Computed values

formula  symmetry  functional  computed bandgap energy [eV]  measured
Cu2BeSnTe4  I-4, tetragonal  HSE06  0.76  -
La2BeO4  Pnma, orthorhombic  HSEsol  5.14  -
Zr6CCl12  R-3, rhombohedral  HSE06  0.99  -
cubic ZrOS  -  HSE06  3.52  -
SrFe2O4  P2_1, monoclinic  HSE06  4.60  -
Cs2ZnTe2  Ibam  HSE06  2.90  -
GdLu3O6  Pm, monoclinic  HSE06  5.34  -
CaLaBC2  I4mm  HSE06  0.08  -
Sr2SnO4  Cmce  HSE06  4.61  optical gap 4.6 eV (roughly, at an unstated temperature, by optical absorption)
Rb4Sr3Bi(CO3)4SF3  Pmm2, orthorhombic  HSE06  1.50  -
Se9S  P3_121, trigonal  HSE06  1.70  -
CsNbW2Se6  P-62m, hexagonal  HSE06  1.58  -
Sr2AuO3  Cmcm, orthorhombic  HSE06  2.92  -
beta-Hg(IO3)2  -  an optimally tuned hybrid with spin-orbit coupling  4.48  -
BaReOsB2  I-4m2, tetragonal  r2SCAN  0.00  -
SiSe4  P-4, tetragonal  HSE06  1.41  -